{"compound": "B1 sodium fluoride", "method": "HSE06+D3", "electronic permittivity": 1.78, "measured": "electronic permittivity = 1.7 (table mostly at 300 K)"}
{"compound": "wulfenite (PbMoO4)", "space_group": "I41/a", "method": "RPBE", "electronic permittivity": 4.78}
{"compound": "corundum-type Mg4Ta2O9", "system": "using the r²SCAN-relaxed structure", "method": "r²SCAN with independent particles and HSE06's gap", "electronic permittivity": 3.59}
{"compound": "rock-salt CaS", "space_group": "Fm-3m", "method": "r2SCAN meta-GGA", "electronic permittivity": 4.59}
{"compound": "AgI", "space_group": "F-43m", "method": "BLYP", "electronic permittivity": 4.90, "measured": "electronic permittivity = 4.9 (zincblende)"}
{"compound": "KTaO3", "space_group": "Pm-3m", "method": "r²SCANh", "electronic permittivity": 4.61, "measured": "electronic permittivity = 4.592"}
{"compound": "wurtzite ZnO", "space_group": "P63mc", "method": "RPBE", "electronic permittivity": 5.13, "measured": "electronic permittivity = 3.74 (wurtzite)"}
{"compound": "Ba(N3)2", "space_group": "P21/m", "method": "revPBE+D3", "electronic permittivity": 2.97}
{"compound": "monoclinic Ba3V4O13", "space_group": "C2/c", "method": "r²SCAN+D3", "electronic permittivity": 3.36}
{"compound": "orthorhombic samarium orthoaluminate", "method": "DFT (PBEsol)", "electronic permittivity": 4.42}
{"compound": "chalcopyrite copper gallium disulfide", "system": "using the r²SCAN-relaxed structure", "method": "r²SCAN with independent particles and G0W0's gap", "electronic permittivity": 7.14, "measured": "electronic permittivity = 6.15 (chalcopyrite)"}
{"compound": "calcite calcium carbonate", "space_group": "R-3c", "method": "PBE0", "electronic permittivity": 2.52, "measured": "electronic permittivity = 2.683 (calcite, in the basal plane, extrapolated from visible refractive index, refractive index dispersion)"}
{"compound": "rhombohedral bismuth(III) telluride", "space_group": "R-3m", "system": "r2SCAN+rVV10 optimized structure", "method": "HSE06 hybrid DFT", "remark": "on the structure from r²SCAN+rVV10", "electronic permittivity": 22.9, "measured": "electronic permittivity = 85 (in the basal plane)"}
{"compound": "rock salt silver(I) chloride", "space_group": "Fm-3m", "method": "HSE06 hybrid DFT", "electronic permittivity": 4.09, "measured": "electronic permittivity = 4 (NaCl type, infrared reflectivity oscillator fit)"}
{"compound": "Bi3FeMo2O12", "space_group": "C2/c", "system": "on the r2SCAN+D3 structure", "method": "HSE06 hybrid DFT", "remark": "on the structure from r²SCAN+D3", "electronic permittivity": 5.18}
{"compound": "triclinic disilver dimolybdate", "space_group": "P-1", "method": "PBE0", "remark": "it relaxed far from the starting structure", "electronic permittivity": 4.20}
{"compound": "rock-salt LiCl", "space_group": "Fm-3m", "method": "DFT-LDA", "electronic permittivity": 3.18, "measured": "electronic permittivity = 2.75"}
{"compound": "pyrite iron disulphide", "space_group": "Pa-3", "method": "r²SCANh", "electronic permittivity": 11.1, "measured": "electronic permittivity = 19.8 (298 K)"}
{"compound": "orthorhombic germanium(II) sulfide", "space_group": "Pnma", "system": "r2SCAN+rVV10 optimized structure", "method": "r2SCAN meta-GGA", "electronic permittivity": 10.6, "measured": "electronic permittivity = 14.8 (along c)"}
{"compound": "hexagonal barium manganese trioxide", "space_group": "P63mc", "system": "r2SCAN+rVV10 optimized structure", "method": "HSE06 hybrid DFT", "remark": "on the structure from r²SCAN+rVV10", "electronic permittivity": 4.57}
{"compound": "BaNd2CuO5", "space_group": "P4/mbm", "system": "on the r2SCAN+rVV10 structure", "method": "HSE06 hybrid DFT", "remark": "on the structure from r²SCAN+rVV10", "electronic permittivity": 4.45}
{"compound": "gallium(III) nitride", "method": "r2SCAN meta-GGA", "electronic permittivity": 5.40, "measured": "electronic permittivity = 5.35 (hexagonal, 298 K)"}
{"compound": "monoclinic strontium yttrium niobate", "space_group": "P21/c", "method": "DFT-LDA", "electronic permittivity": 4.65}
{"compound": "rock salt lead(II) selenide", "system": "r2SCAN+rVV10 optimized structure", "method": "DFT (PBEsol)", "remark": "on the structure from r²SCAN+rVV10", "electronic permittivity": 23.6, "measured": "electronic permittivity = 22.9"}